Computed values

With vdW-DF-cx, we obtain for zircon-type terbium phosphate (remark: without LO-TO splitting) a highest zone-center phonon frequency of 1031 cm⁻¹. In experiments on it, the highest zone-centre phonon is 1048 cm⁻¹ (295 K, micro-Raman). With r2SCAN meta-GGA, we obtain for celestine (strontium sulfate) [Pnma] (remark: of the electrons alone, at long wavelengths) a refractive index of 1.64 and a birefringence of 0.0113. When it is measured, the refractive index is 1.63 (celestite, at 589 nm) and the size of the birefringence is 0.009 (celestite, single crystal, at 589 nm). Calculations on disilicon dinitride oxide (Si2ON2) [Cmc21] with SCAN yield an elastic constant C33 of 346 GPa, an elastic constant C44 of 147 GPa and an elastic constant C66 of 79.8 GPa. Calculations on scheelite-type barium molybdate with revPBE+D3 yield a bulk modulus of 57 GPa. As measured, it has a bulk modulus of 56 GPa (scheelite, high-pressure synchrotron powder X-ray diffraction). With G0W0@HSE06, we obtain for CsInTe2 [C2/c] (on the r2SCAN+rVV10 structure) a computed least direct gap of 2.94 eV. With r2SCAN+D3, we obtain for cubic boron arsenide a TO phonon at Γ of 707 cm⁻¹. In the lab, it shows a zone-centre TO phonon of 704 cm⁻¹ (zincblende, 11B-dominated mode in natural-isotope BAs, no LO-TO splitting observed, Raman spectroscopy). With HSEsol, we obtain for K2SO4 [Pnma] a bulk modulus of 32 GPa. With r2SCAN meta-GGA, we obtain for CrB-type yttrium monosilicide [Cmcm] a formation energy of -0.90 eV per atom. When YSi (Cmcm) is measured, the formation enthalpy is -135 kJ/mol (298 K). Calculations on copper iron selenide (CuFeSe2) [P-42m] with OFR2 yield a formation energy of -0.30 eV per atom. Calculations on CsBa2SnS4Cl [P21/c] with HSE06+D3 yield a formation energy of -1.84 eV per atom. Calculations on cotunnite-type calcium hydride with HSE06+D3 yield a computed least direct gap of 4.91 eV. With BLYP, we obtain for TaNi3 [P21/m] a net magnetic moment of 0.00 μB per atom.